Simulation summary

tetragonal Mg3K2Cs2F10 [I4/mmm] / r²SCAN+rVV10 / bulk modulus: 58 GPa
tetragonal W6Th2BaSi6C3 [P4/mmm] / DFT-r2SCAN / bulk modulus: 170 GPa
tetragonal SnInPt [P4/nmm] / DFT-r2SCAN / bulk modulus: 107 GPa
tetragonal Ac2O2Te [I4/mmm] / DFT-r2SCAN / bulk modulus: 65 GPa
orthorhombic ZnMgSbN3 [Cmc21] / r²SCAN+rVV10 / bulk modulus: 138 GPa
Ti3Pt2C2 [R-3m] / DFT-r2SCAN / bulk modulus: 218 GPa
monoclinic Nb3TiN6 [P21/m] / DFT-r2SCAN / bulk modulus: 317 GPa
rhombohedral Bi4Li2I [R-3m] / r²SCAN+rVV10 / bulk modulus: 25 GPa
monoclinic K2CuV2O8 [P21] / r²SCAN+U / bulk modulus: 32 GPa
HgVO3 [P-1] / r²SCAN+rVV10 / bulk modulus: 52 GPa
β-MgSO4 / DFT-r2SCAN / bulk modulus: 77 GPa [lab value: MgSO4 (Cmcm): bulk modulus 64.11 GPa (neutron powder diffraction to 6.4 GPa at room temperature)]
monoclinic AuCu7GdLa23O48 [Cm] / r²SCAN+U / bulk modulus: 127 GPa
Ta4C3N [I4/mmm] / DFT-r2SCAN / bulk modulus: 335 GPa
monoclinic TaTiHf5MgN10 [Cm] / DFT-r2SCAN / bulk modulus: 188 GPa
orthorhombic Al4Fe3N5 [C222] / DFT-r2SCAN / bulk modulus: 180 GPa
monoclinic WMnO4 [P2/c] / DFT-r2SCAN / bulk modulus: 139 GPa [lab value: bulk modulus 131 GPa (single crystal, high-pressure single-crystal diffraction of Macavei and Schulz)]
MnSc3AlHf2Nb5O24 [P-1] / DFT-r2SCAN / bulk modulus: 159 GPa
tetragonal Ti8Sc11Sb8Te3 [I4/mmm] / DFT-PBEsol / bulk modulus: 90 GPa
monoclinic Mo15N16 [Cm] / DFT-r2SCAN / bulk modulus: 321 GPa
rock-salt YAs / r²SCAN+rVV10 / bulk modulus: 84 GPa
hexagonal Pb3Zr5 [P63/mcm] / r²SCAN+rVV10 / bulk modulus: 108 GPa
monoclinic CdAg2SiSe2S2 [C2] / DFT-r2SCAN / bulk modulus: 56 GPa
rhombohedral Hf6ScLu7N14 [R-3] / DFT-r2SCAN / bulk modulus: 231 GPa
TaWCN [Pmm2] / DFT-PBEsol / bulk modulus: 383 GPa
LaTa2Ru3 [P4/mmm] / DFT-r2SCAN / bulk modulus: 174 GPa
rhombohedral RhScO3 [R32] / DFT-r2SCAN / bulk modulus: 218 GPa
trigonal ordered Cs0.5Rb0.5SnP [P3m1] / DFT-r2SCAN / bulk modulus: 30 GPa
tetragonal Hf4ScN5 [I4/m] / DFT-r2SCAN / bulk modulus: 270 GPa
rhombohedral Ti8AgP4S8 [R-3m] / DFT-r2SCAN / bulk modulus: 58 GPa
SrHg3Ti4O12 [Im-3] / DFT-r2SCAN / bulk modulus: 204 GPa
tetragonal Zr3Rh4Te4 [I-42m] / DFT-r2SCAN / bulk modulus: 116 GPa
triclinic In14Ge6TeS28 [P-1] / DFT-r2SCAN / bulk modulus: 34 GPa